At the DFT (PBE) level, Ti13Ta9Ni8 (space group R3m) shows a net magnetization of 0.00 μB per atom.
According to PBE+U, BaSr3Ni4F16 (space group Cm) has a net magnetization of 0.00 μB per atom.
According to PW91, Sr2MnS4 (space group I4/mmm) has a net magnetization of 0.46 μB per atom.
According to DFT (PBEsol), LiCr3O8 (space group Pnnm) (spins alternating (001) planes) has a net magnetization of 0.00 μB per atom.
According to DFT (PBE), MnTe (manganese(II) telluride) (space group P63/mmc) (+4.5% shear strain between [11-20] and [0001]) has a net magnetization of 0.00 μB per atom.
At the DFT (r2SCAN) level, CuCo5O8 (space group R-3m) shows a net magnetization of 0.00 μB per atom.
According to DFT (r2SCAN), TiVO4 (space group Pnc2) (-1% uniaxial strain along [001]) has a net magnetization of 0.17 μB per atom.
According to DFT (PBE), Mn3Fe2RuAs3 (space group Amm2) (+1.6% uniaxial strain along [100], other dimensions held) has a net magnetization of 1.41 μB per atom.
At the DFT (PBE) level, ZrVN2 (space group P4/mmm) (+2.25% uniaxial strain along [110]) shows a net magnetization of 0.30 μB per atom.
At the DFT (PBE) level, MnCo4Ni3 (space group P-4m2) shows a net magnetization of 1.44 μB per atom.
At the r²SCAN+rVV10 level, RuCo3Si4 (space group R3) (-2% biaxial strain in the (0001) plane) shows a net magnetization of 0.15 μB per atom.
At the DFT (LDA) level, CoAg (space group Cmmm) shows a net magnetization of 0.84 μB per atom.
According to DFT (PBEsol), Mn2Pt2GaBi (space group R3m) (spins alternating (10-10) planes) has a net magnetization of 0.00 μB per atom.
At the DFT (PBEsol) level, FeAg (space group P4/mmm) (on the lattice of FePt) shows a net magnetization of 1.41 μB per atom.
At the DFT (PBE) level, Ni2VSb (space group Fm-3m) shows a net magnetization of 0.41 μB per atom.
According to PBE+U, BaSrV3O9 (space group Cc) has a net magnetization of 0.07 μB per atom.
According to WC, Ni2Si (dinickel silicide) (space group Fm-3m) (on the lattice of Pd2Si) has a net magnetization of 0.00 μB per atom.
At the DFT (r2SCAN) level, RbMnFeF6 (space group C2/c) shows a net magnetization of 0.00 μB per atom.
At the DFT (r2SCAN) level, W2CrN3 (space group P-6m2) (remark: not the ground state) shows a net magnetization of 0.43 μB per atom.
According to DFT (r2SCAN), Ni5AgF12 (space group Cmmm) has a net magnetization of 0.12 μB per atom.
According to PBE+U, crocoite (lead chromate) has a net magnetization of 0.00 μB per atom.
According to DFT (r2SCAN), CoAu2In3 (space group P3m1) has a net magnetization of 0.27 μB per atom.
At the PBE+U level, RbNiFeF6 (space group C2/c) shows a net magnetization of 0.00 μB per atom.
According to PBE+D3, CuGaO2 (space group P3m1) (at 4 GPa) has a net magnetization of 0.01 μB per atom.
According to DFT (PBE), Sr2HfRuO6 (space group I4/m) (-1% biaxial strain in the (100) plane) has a net magnetization of 0.20 μB per atom.
At the vdW-DF-cx level, HfCrCN (space group R3m) (on the lattice of HfWCN) shows a net magnetization of 0.63 μB per atom.
According to PBE+U, PrNi2Sb2 (space group I4/mmm) (remark: not the ground state; doubtful: the cell isn't fully relaxed) has a net magnetization of 0.41 μB per atom.
At the DFT (PBEsol) level, a two-dimensional (2D) nanosheet of Mn2VSbSe5 shows a net magnetization of 1.27 μB per atom.
According to PBE+D3(BJ), WV2ReS8 (space group P-6m2) (remark: doubtful) has a net magnetization of 0.12 μB per atom.
At the DFT (PBEsol) level, LiFePO4 (space group Pnma) (+1% biaxial strain in the (001) plane, other dimensions held) shows a net magnetization of 0.57 μB per atom. As measured, unstrained LiFePO4 (orthorhombic olivine, Pnma) has a saturation moment per atom of 0.6286 μB (single crystal, in a saturating field, 5 K, pulsed-field magnetization).
According to DFT (LDA), FeNi2 (space group Cmmm) has a net magnetization of 1.26 μB per atom. Measurements on FeNi2 (alloy, Fm-3m) find a saturation moment per atom of 1.444 μB (2 K, SQUID).
At the DFT (PBEsol) level, CoTiF6 (space group Fm-3m) (remark: not the ground state) shows a net magnetization of 0.38 μB per atom.